G0W0 with spin-orbit coupling gives LiSbF4 (P21/c) a calculated band gap of 8.46 eV. HSE gives CuGaSeS (Cc) a calculated band gap of 1.74 eV. Measurements on CuGaSeS (I-42d) find a band gap of 2.08 eV (experimental value quoted from Samanta). HSE predicts that Mg3CdS4 (Pm-3m) has a calculated band gap of 1.54 eV. r²SCAN gives NbNi (R-3m, no. 166) a calculated band gap of 0.00 eV. HSE gives Ba3ZnO4 (R-3c) a calculated band gap of 3.47 eV. HSE predicts that La₃N₃O₂Si (Fmm2, no. 42) has a calculated band gap of 2.45 eV. r2SCANh predicts that BaCa₇Nb₁₆O₃₂ (Cm, no. 8) has a calculated band gap of 2.00 eV. G0W0 with spin-orbit coupling gives ilmenite-type O₃SbTl a calculated band gap of 4.07 eV.